Calculated properties

PBE predicts that ZrSiO4 (P-4m2) has a volume per atom of 10.5 Å^3/atom. In the lab, ZrSiO4 (I41/amd) shows a volume of 10.90 Å³/atom (diffraction).

PBEsol predicts that NbV2Si6 (C222) (at 4 GPa) has a volume per atom of 13.0 Å^3/atom.

r2SCAN gives an ultrathin sheet of ordered GaSe0.5S0.5 a calculated energy band gap of 2.66 eV.

PBEsol predicts that monoclinic ordered In0.25Ga0.75N (Pm, no. 6) has a lattice parameter along the a axis of 5.321 Å, a lattice parameter b of 3.260 Å, a c lattice constant of 5.685 Å, a theoretical density of 6.399 g/cc, an average nearest-neighbor distance of 1.962 Å and a conventional unit cell angle β of 90.12 °.

r2SCAN+rVV10 predicts that hexagonal boron phosphide (BP) (P63/mmc, no. 194) has a volume per atom of 16.1 Å^3/atom. Experimentally, BP (F-43m) has a volume of 11.68 Å³/atom (diffraction).

PBE gives tetragonal BaCrSb2 (I4/mmm, no. 139) (at 6 GPa) a total magnetic moment per atom of 0.00 μB/atom.

SCAN gives tetragonal BaTi2HfO6 (P4/mmm, no. 123) a calculated energy band gap of 0.00 eV.

HSEsol gives rhombohedral BiSbTe3 (R3m, no. 160) a calculated energy band gap of 0.28 eV.

r2SCAN predicts that cubic lutetium dihydride has a volume per atom of 10.4 Å^3/atom. In experiments on it, the volume is 10.62 Å³/atom (diffraction).

PBEsol predicts that V2O3 (R-3m) (at 8 GPa) has a volume per atom of 14.8 Å^3/atom. Measurements on V2O3 (R-3c) at ambient pressure find a volume of 9.86 Å³/atom (diffraction).

SevenNet-0 (machine-learned potential) gives trigonal ordered MgS0.5Te0.5 (P3m1, no. 156) (+1% biaxial strain in the (0001) plane) a volume per atom of 28.6 Å^3/atom.

PBEsol gives rhombohedral ordered In0.5Ga0.5AlO3 (R3, no. 146) (-1% uniaxial strain along [0001]) a strain energy of 0.936 meV atom⁻¹ and a uniaxial stress (tension positive) of -2.857 GPa.